Ga₃AlN₄ in P3m1, -1.2% biaxial strain in the (0001) plane
functional: r²SCAN
lattice constant a: 3.129 Å
lattice constant c: 10.35 Å
density: 5.527 g/cm³
mean distance to the nearest neighbour: 1.913 Å
shortest distance from Al to its first shell of neighbours: 1.886 Å
longest distance from Al to its first shell of neighbours: 1.899 Å

HfNiBi in F-43m, +3% biaxial strain in the (110) plane, other dimensions held
functional: r²SCAN
calculated band gap: 0.00 eV

CaZnAgGa in F-43m
functional: PET-OMAD-S (machine-learned potential)
formation energy: -0.21 eV per atom

VRu₂Si in Fm-3m, at 2.5 GPa
functional: r²SCAN
remark: not the ground state
magnetic moment: 0.25 μB per atom

TaNbSi₃C₅ in P3m1
functional: mBEEF
remark: doubtful: the average over energy may be far from the value at the Fermi level itself, and can even change the other way
density of states within about 0.2 eV of the Fermi level: 0.320 states/eV per atom

zinc-blende AlN, -1% uniaxial strain along [111]
functional: HSE06+BSE
refractive index at 589 nm with excitons: 2.260
experiment: unstrained AlN (wurtzite, P63mc): refractive index = 2.15 (300 K, infrared)

Sc₃Ti₃In₂ in Amm2
functional: PET-OMat-S (machine-learned potential)
lowest optical phonon at the zone centre (negative if imaginary): 91.28 cm⁻¹

BaAsH in P21/m
functional: PBEsol+SOC
shear modulus (Hill average): 17.96 GPa
Young's modulus (Hill average): 45.48 GPa
Poisson's ratio (Hill average): 0.266
longitudinal speed of sound in a polycrystal: 3.458 km/s
transverse speed of sound in a polycrystal: 1.952 km/s

CaSnO3 in R3c
functional: r²SCAN
volume: 12.6 Å³ per atom
experiment: CaSnO3 (Pm-3m): volume = 10.97 Å³/atom (diffraction)

WTaPd4 in P4/mmm
functional: PET-OMAD-S (machine-learned potential)
bulk modulus: 219 GPa

Ag3ScIn2Te6 in C2
functional: r2SCAN+D3(BJ)
lowest optical phonon at the zone centre (negative if imaginary): 26.63 cm⁻¹

Cd₂AgZn in P4mm
functional: r²SCAN
resistivity times mean free path, ρλ (in the basal plane): 9.813 10⁻¹⁶ Ω m²
resistivity times mean free path, ρλ (along c): 9.865 10⁻¹⁶ Ω m²

BeCdSSe in Pmc2₁
functional: DFT-LDA
mean electronic relative permittivity: 6.473
long-wavelength refractive index (mean over directions): 2.544

Ti₄BN₃ in Pm-3m
functional: r²SCAN
formation energy: -1.66 eV per atom

BaZrO3 in Cmmm
functional: rev-vdW-DF2
calculated smallest direct gap: 3.305 eV
experiment: BaZrO3 (cubic perovskite, Pm-3m): smallest direct gap = 4.89 eV (UV-visible transmittance)

α-quartz SiO₂, +4.5% shear strain between [1-100] and [0001]
functional: PET-OMAD-S (machine-learned potential)
energy relative to the unstrained cell: 4.495 meV/atom
shear stress: 2.492 GPa